First-principles data

* RbSbF6 (R-3): PBEsol formation energy per atom -2.6 eV per atom
* TlNa<sub>2</sub> (P6/mmm): PET-OMAD-S (machine-learned potential) formation energy per atom -0.1 eV per atom
* C15 NaAu<sub>2</sub>: LDA (remark: doubtful: it includes the strain energy of another functional's geometry) formation energy per atom -0.3 eV per atom
* Al<sub>5</sub>B<sub>2</sub>N<sub>7</sub> (R3m): PBEsol formation energy per atom -1.2 eV per atom
* HfV<sub>3</sub>N<sub>4</sub> (P4/mmm): optB88-vdW (remark: doubtful: it includes the strain energy of another functional's geometry) formation energy per atom -1.3 eV per atom
* PdPt<sub>3</sub> (P4/mmm): PBE (remark: doubtful: it includes the strain energy of another functional's geometry) formation energy per atom 0.0 eV per atom
* ordered GaTe<sub>0.125</sub>Se<sub>0.875</sub> (P3m1): vdW-DF-C09 (remark: doubtful: it includes the strain energy of another functional's geometry) formation energy per atom -0.5 eV per atom
* ordered Na<sub>0.5</sub>Li<sub>0.5</sub>Ta<sub>0.5</sub>Nb<sub>0.5</sub>O<sub>3</sub> (R3): PBEsol (remark: doubtful: it includes the strain energy of another functional's geometry) formation energy per atom -2.7 eV per atom
* ScGe2TaO6 (Pmm2): r2SCAN+rVV10 (remark: doubtful: it includes the strain energy of another functional's geometry) formation energy per atom -2.4 eV per atom
* Hf2S2SeTe (P3m1): PBE+D3(BJ) formation energy per atom -1.2 eV per atom
* Pb2Cd2Se2TeS (P4/mmm): PBEsol formation energy per atom -0.4 eV per atom
* HfWN<sub>2</sub> (Ama2): RPBE (remark: doubtful: it includes the strain energy of another functional's geometry) formation energy per atom -1.0 eV per atom
* MoCrS<sub>4</sub> (P-6m2): rVV10 formation energy per atom -0.9 eV per atom
* Hf2Zr3N5 (R-3m): revPBE (remark: doubtful: it includes the strain energy of another functional's geometry) formation energy per atom -1.6 eV per atom
* CsLaMoO5 (P4/nmm): AM05 (remark: doubtful: it includes the strain energy of another functional's geometry) formation energy per atom -2.5 eV per atom
* B1 MgSe: PBEsol formation energy per atom -1.3 eV per atom [measured: formation enthalpy = -272 kJ/mol (NaCl type (B1), 298 K)]
* Ga3PAs2 (P3m1): PBEsol formation energy per atom -0.3 eV per atom
* NaAuO<sub>2</sub> (P-3m1): PBE (remark: doubtful: it includes the strain energy of another functional's geometry) formation energy per atom -0.4 eV per atom
* HgPbSe<sub>2</sub> (P3m1): PBEsol formation energy per atom -0.2 eV per atom
* Cu<sub>2</sub>ZnSnSe<sub>4</sub> (I-42m): PBE (remark: doubtful: it includes the strain energy of another functional's geometry) formation energy per atom -0.3 eV per atom [measured: Cu2ZnSnSe4 (I-4): formation enthalpy = -392 kJ/mol (calorimetry of direct synthesis from the elements)]
* defect chalcopyrite HgGa<sub>2</sub>S<sub>4</sub> (I-4): r²SCAN formation energy per atom -0.7 eV per atom
* ordered In<sub>0.5</sub>Al<sub>0.5</sub>N (P3m1): PET-OMAD-S (machine-learned potential) formation energy per atom -0.6 eV per atom
* SrHo2Ni2P4 (C2/c): PBE formation energy per atom -1.0 eV per atom
* Sr<sub>2</sub>HfPbO<sub>6</sub> (C2/m): MS2 formation energy per atom -2.7 eV per atom
* Hf<sub>3</sub>CN<sub>2</sub> (C2/m): PBEsol formation energy per atom -1.7 eV per atom
* Li<sub>3</sub>Co<sub>2</sub>NbO<sub>6</sub> (C2/m): PBEsol formation energy per atom -1.8 eV per atom
* CdSn<sub>3</sub>O<sub>4</sub> (P4/mmm): PBEsol (remark: doubtful: it includes the strain energy of another functional's geometry) formation energy per atom -1.0 eV per atom
* BP (P-6m2), P-6m2 before relaxation: PBE+D3(BJ) formation energy per atom 0.0 eV per atom [measured: BP (cubic, F-43m): formation enthalpy = -27.6 kcal/mol (298 K)]
* PbBi<sub>6</sub>Se<sub>10</sub> (R-3m): PET-OMat-S+D3(BJ) (machine-learned potential) formation energy per atom -0.4 eV per atom
* Ge₃SSeTe (Cm): PBE formation energy per atom -0.2 eV per atom
* Cs2PbSnBr6 (P4/mmm): PBE formation energy per atom -1.4 eV per atom
* CdC<sub>2</sub>Se<sub>2</sub> (Pc): revTPSS (remark: doubtful: it includes the strain energy of another functional's geometry) formation energy per atom 0.8 eV per atom